We ran HSE06 hybrid DFT on V2TiSiC4 (P3m1) (+1.5% uniaxial strain along [0001]) (remark: without LO-TO splitting) and found that its top zone-centre optical mode is 754 cm-1.
We ran r2SCAN meta-GGA on rhombohedral CaO<sub>6</sub>PdSb<sub>2</sub> (#146) (cell parameters taken from CaPdBi<sub>2</sub>O<sub>6</sub>) (remark: without LO-TO splitting) and found that its top zone-centre optical mode is 723 cm-1.
In experiments on unstrained InSb (zincblende, F-43m), the highest zone-centre phonon is 179.6 cm⁻¹ (300 K, polarized micro-Raman). We ran DFT (PBEsol) on indium antimonide-IV (#63) (uniaxial strain ε = +1.2% along [001]) (remark: without LO-TO splitting) and found that its top zone-centre optical mode is 134 cm-1.
We ran DFT (PBEsol) on BaMgIn3 (I-4m2) (-1% biaxial strain in the (001) plane) (remark: without LO-TO splitting) and found that its top zone-centre optical mode is 201 cm-1.
When tetragonal B<sub>4</sub>NbV<sub>4</sub> (#87) (cell parameters taken from V<sub>4</sub>NbC<sub>4</sub>) is calculated with PET-OMat-S (machine-learned potential) (remark: without LO-TO splitting), the top zone-centre optical mode is 722 cm-1.
We ran PET-OMat-S (machine-learned potential) on rhombohedral Ba<sub>2</sub>CoGa (#160) (remark: without LO-TO splitting) and found that its top zone-centre optical mode is 178 cm-1.
We ran r2SCAN meta-GGA on hexagonal SnTi<sub>2</sub> (#194) (-3% (0001) biaxial strain) (remark: without LO-TO splitting) and found that its top zone-centre optical mode is 303 cm-1.
We ran DFT (PBEsol) on Ba2SrMgS4 (P2/m) (remark: without LO-TO splitting) and found that its top zone-centre optical mode is 265 cm-1.
When KNbF6 (Fm-3m) is calculated with HSE06 hybrid DFT (remark: without LO-TO splitting), the top zone-centre optical mode is 692 cm-1.
We ran PET-MAD-S 1.6 (machine-learned potential) on orthorhombic LuPd (#63) (remark: without LO-TO splitting) and found that its top zone-centre optical mode is 156 cm-1.
We ran DFT (PBEsol) on Nb8AsP7 (Cmm2) (remark: without LO-TO splitting) and found that its top zone-centre optical mode is 407 cm-1.
We ran r2SCAN meta-GGA on orthorhombic O<sub>7</sub>Sc<sub>3</sub>Ta (#20) (remark: without LO-TO splitting) and found that its top zone-centre optical mode is 948 cm-1.
When hexagonal ordered Ta<sub>2</sub>CSi<sub>0.5</sub>Ge<sub>0.5</sub> (#187) is calculated with HSE06 hybrid DFT (remark: without LO-TO splitting), the top zone-centre optical mode is 660 cm-1.
We ran r2SCAN meta-GGA on Nb2MoRu (Fm-3m) (remark: without LO-TO splitting) and found that its top zone-centre optical mode is 232 cm-1.
We ran PET-MAD-S 1.6 (machine-learned potential) on tetragonal Ag<sub>2</sub>BaBr<sub>8</sub> (#97) (uniaxial strain ε = +1% along [110]) (remark: doubtful: it relaxed to a cell whose proportions differ from the given one's by over 8%; without LO-TO splitting) and found that its top zone-centre optical mode is 247 cm-1.
When trigonal Cd<sub>2</sub>Hg<sub>3</sub>Te<sub>6</sub>Zn (#156) is calculated with PET-MAD-S 1.6+D3(BJ) (machine-learned potential) (remark: without LO-TO splitting), the top zone-centre optical mode is 185 cm-1.
When tetragonal ordered Cd<sub>0.25</sub>Hg<sub>0.25</sub>Zn<sub>0.5</sub>S (#111) (+3.6% shear, axes [110] and [001]) is calculated with Stillinger-Weber (force field) (remark: without LO-TO splitting), the top zone-centre optical mode is 450 cm-1.
We ran HSE06 hybrid DFT on Au2Al (P21/m) (remark: without LO-TO splitting) and found that its top zone-centre optical mode is 290 cm-1.
When monoclinic As<sub>2</sub>Bi<sub>3</sub>La<sub>6</sub>Sb (#12) is calculated with HSE06 hybrid DFT (remark: without LO-TO splitting), the top zone-centre optical mode is 151 cm-1.
When trigonal ordered Cd<sub>0.625</sub>Hg<sub>0.375</sub>S (#156) is calculated with Stillinger-Weber (force field) (remark: without LO-TO splitting), the top zone-centre optical mode is 378 cm-1.
We ran r2SCAN meta-GGA on In5As4Sb (R3m) (-0.75% uniaxial strain along [11-20]) (remark: without LO-TO splitting) and found that its top zone-centre optical mode is 224 cm-1.
We ran r2SCAN meta-GGA on tetragonal Au<sub>2</sub>Cu<sub>2</sub>InSn (#107) (remark: without LO-TO splitting) and found that its top zone-centre optical mode is 172 cm-1.
We ran SevenNet-0 (machine-learned potential) on Ag3Te2 (P4mm) (remark: without LO-TO splitting) and found that its top zone-centre optical mode is 128 cm-1.
When trigonal ordered Si<sub>0.5</sub>Ge<sub>0.25</sub>Sn<sub>0.25</sub> (#156) is calculated with PET-OMAD-S (machine-learned potential) (remark: without LO-TO splitting), the top zone-centre optical mode is 437 cm-1.
When cubic Co<sub>3</sub>Hf (#221) (cell parameters taken from HfIr<sub>3</sub>) is calculated with DFT (PBEsol) (remark: without LO-TO splitting), the top zone-centre optical mode is 151 cm-1.
We ran rVV10 on diindium pentatelluride(I) (remark: without LO-TO splitting) and found that its top zone-centre optical mode is 186 cm-1.
When orthorhombic ordered InSBr<sub>0.5</sub>I<sub>0.5</sub> (#25) is calculated with r²SCAN+D3(BJ) (remark: without LO-TO splitting), the top zone-centre optical mode is 331 cm-1.
We ran MACE-MPA-0 (machine-learned potential) on monoclinic Cd<sub>3</sub>ClI<sub>2</sub>P (#6) (remark: without LO-TO splitting) and found that its top zone-centre optical mode is 319 cm-1.
We ran r2SCAN meta-GGA on trigonal AlAsGa<sub>3</sub>N<sub>3</sub> (#156) (remark: without LO-TO splitting) and found that its top zone-centre optical mode is 725 cm-1.
We ran r2SCAN meta-GGA on trigonal Al<sub>2</sub>GaIn<sub>3</sub>P<sub>6</sub> (#156) (remark: without LO-TO splitting) and found that its top zone-centre optical mode is 454 cm-1.
When tetragonal CdPt<sub>3</sub> (#123) is calculated with BEEF-vdW (remark: without LO-TO splitting), the top zone-centre optical mode is 165 cm-1.
When cubic CuPdSn<sub>2</sub> (#225) is calculated with DFT-LDA (remark: without LO-TO splitting), the top zone-centre optical mode is 116 cm-1.